Task: estimate the DFT-LDA result for BCaCu (P-6m2, #187).
Answer: D(E) averaged from about 0.2 eV below to about 0.2 eV above E_F 0.731 states/eV per atom

Q: What does r²SCAN give for HLuOSe (P21/m, #11)?
A: The static dielectric constant κ is 13.

Q: What does TM give for CuMo (P63/mmc, #194)?
A: The mean atomic volume is 15 Å³ per atom.

Q: What does HSE give for defect chalcopyrite cadmium gallium sulfide (I-4, #82)?
A: The calculated bandgap energy is 3.3 eV.
Experimentally, it has a band gap of 3.44 eV.

Q: What does GGA-PBEsol give for ordered In0.25Ga0.5Al0.25As (Pmm2, #25) ((100)-plane biaxial strain: +1.6%)?
A: The mean atomic volume is 25 Å³ per atom.

Q: What does PET-OMat-S (machine-learned potential) give for ScInS2 (R3m)?
A: The G_VRH is 24.94 GPa, the E_Hill is 63.68 GPa, the elastic constant C11 is 84.35 GPa, the elastic constant C12 is 26.20 GPa, the elastic constant C13 is 26.11 GPa and the elastic constant C33 is 103.7 GPa.

Task: estimate the GGA-PBEsol result for Cs2I5In2K (C2/m, #12).
Answer: effective mass of electrons 0.74 m0

Task: estimate the r²SCAN result for ordered Hf0.25Ti0.75Sn2 (P422, #89).
Answer: mean atomic volume 24 Å³ per atom